Simulation summary

KAgTiF6 in P312, #149, using the KAgZrF6 cell parameters by DFT-PBEsol => static εr 9.2
Yb2O2Se in P-3m1 by MACE-MPA-0 (machine-learned potential) (remark: doubtful: it relaxed to a cell whose proportions differ from the given one's by over 8%) => heat of formation -2.25 eV/atom
Co5Si in Amm2 by N12 => magnetization M 0.95 Bohr magnetons per atom
Pb3HgTe4 in Pm by DFT (r2SCAN) => average distance from the Pb site to its 4 nearest neighbors 3.164 Å
CuAlCOCl4 in P-1, #2, under uniaxial strain of +1% in the [100] direction, other dimensions fixed by r²SCAN+D3(BJ) => energy difference ΔE with respect to the unstrained lattice 0.097 meV per atom, uniaxial stress (tension positive) 0.168 GPa
AgHfNbO5 in C2/c by r²SCAN+D3(BJ) (remark: doubtful: it includes the strain energy of another functional's geometry) => heat of formation -2.62 eV/atom
Au2Al2STeSe2 in C2, #5 by DFT (r2SCAN) => directional harmonic mean hole mass ⟨1/mh*⟩⁻¹ 0.680 m_0
CdHOBr in P63mc by DD-PBE0 => theoretical direct gap Eg,dir 3.673 eV
AgZn2I5 in P1, #1, 1.5 GPa by DSH => theoretical direct gap Eg,dir 4.112 eV
Mg2HfZrN4 in P2/m, #10 by PET-OMat-S (machine-learned potential) => heat of formation -1.48 eV/atom
Ti4WRu3 in P4/mmm by MACE-MPA-0 (machine-learned potential) => G_Hill 94.06 GPa, polycrystalline Young's modulus (Hill) 245.3 GPa, C11 371.4 GPa, C12 130.0 GPa, C13 120.5 GPa, C33 395.1 GPa
ordered HgSe0.75S0.25 in P-43m, #215 by DFT (LDA) => volume 26.7 Å³ per atom
YBiO4 in C2/c, #15 by r²SCAN+rVV10 => volume 13.0 Å³ per atom
TiZnBi in I4/mmm, #139, applied [110]–[001] shear of +1.8% by PET-OMat-S (machine-learned potential) (remark: without LO-TO splitting) => highest phonon wavenumber at q = 0 (without LO–TO splitting) 236 cm^-1
CoNiFe in Imm2 by MACE-MPA-0 (machine-learned potential) => compression modulus 172 GPa [experiment: CoNiFe (alloy, Fm-3m): bulk modulus = 177 GPa (from single-crystal sound velocities)]
Cu2MgSiO4 in C2/m, #12 by hybrid DFT (HSE06) => compression modulus 159 GPa
B2 VRu in Pm-3m by optB88-vdW => volume 13.6 Å³ per atom [experiment: volume = 13.50 Å³/atom (diffraction)]
YBS3 in C2/m, #12 by DFT (r2SCAN) => density 3.572 g/cm^3, average nearest-neighbor distance ⟨dNN⟩ 2.092 Å, cell parameter a 10.75 Å, unit-cell edge length b 8.089 Å, cell length c 4.193 Å, β (conventional cell) 92.60 deg
TiMoSi in P4/nmm, #129 by MVS => mean density of states in a window of roughly ±0.2 eV centred on EF 0.626 states/eV per atom
GaAl2N3 in P3m1, -1% biaxial strain in the (0001) plane by hybrid DFT (HSE06) => theoretical band gap Eg 4.22 eV [experiment: GaAl2N3 (alloy, P63mc): band gap = 4.87 eV (film, optical transmittance and reflectance)]
C15b Laves phase CaMgNi4 by hybrid DFT (HSE06) (remark: doubtful: a missing or small moment may come from starting with too little spin, or none) => heat of formation -0.07 eV/atom
Y2AsN in P4/mmm, at 2.5 GPa by MACE-MPA-0 (machine-learned potential) => lowest zone-center optical phonon frequency (negative if imaginary) -223.2 cm^-1
B3As2Sb in Imm2, #44, +1.2% (010) biaxial strain by DFT (r2SCAN) => volume 15.4 Å³ per atom
Ga2AlPAs2 in P3m1 by hybrid DFT (HSE06) => compression modulus 79 GPa
ZrNiSi in P63mc, #186 by PET-OMat-S (machine-learned potential) => G_Hill 90.96 GPa, polycrystalline Young's modulus (Hill) 227.0 GPa, C11 271.0 GPa, C12 100.4 GPa, C13 98.14 GPa, C33 222.3 GPa
BeZnS2 in P-4m2 by LC-ωPBE => theoretical band gap Eg 8.82 eV
BaCa3SbTe2Cl in Immm, #71 by mBEEF => volume 35.4 Å³ per atom
Li2AgAuSnS4 in I222, #23 by DFT-PBEsol (remark: doubtful) => directional harmonic mean hole mass ⟨1/mh*⟩⁻¹ 0.925 m_0
HfInSe in P4/nmm, #129 by hybrid DFT (HSE06) => theoretical band gap Eg 0.00 eV
A15 Nb3Au, +1.5% (111) biaxial strain by DFT (LDA) => volume 17.4 Å³ per atom [experiment: unstrained Nb3Au (Pm-3n): volume = 17.73 Å³/atom (diffraction)]
copper aluminum ditelluride in I-42d, #122, -1.6% (001) biaxial strain by PET-OMat-S (machine-learned potential) (remark: without LO-TO splitting) => highest phonon wavenumber at q = 0 (without LO–TO splitting) 316 cm^-1
Ga5Sc3N8 in P3m1 by PET-OMAD-S (machine-learned potential) => volume 12.4 Å³ per atom